DFT results

crystal	space group	case	functional	calculated largest gap near E<sub>F</sub> [eV]	calculated HOMO-LUMO gap [eV]	lab value
Cs<sub>2</sub>PtSSe	Imm2	-	HSE06 hybrid DFT	2.190	2.190	-
wurtzite ZnO	P63mc	-	evGW0@r2SCAN	2.103	2.103	band gap 3.2 eV (bulk)
CaTiGeO5	C2/c	-	HISS	5.399	5.399	-
Gd2Mo3O12	P-421m	S substituting for O (site 3 of 4), 1 in 24	r2SCAN meta-GGA	2.990	2.990	-
In<sub>4</sub>GaAl<sub>3</sub>N<sub>8</sub>	Pm	substitutional Sc on the In site (Sc<sub>In</sub>) (site 2 of 4), site fraction 1/8	r2SCAN meta-GGA	1.572	1.572	-
Sc5GaN6	Pmmm	O substituting for N (site 2 of 4), 1 in 24	HSE06 hybrid DFT	1.347	0.000	-
In<sub>2</sub>Ga<sub>3</sub>AlAs<sub>6</sub>	P2	-	WC	0.291	0.291	-
HgTe	P3221	Pt substituting for Hg, 1 in 12	HISS	0.954	0.954	undoped HgTe (F-43m): band gap 0 eV (a semimetal, at an unstated temperature)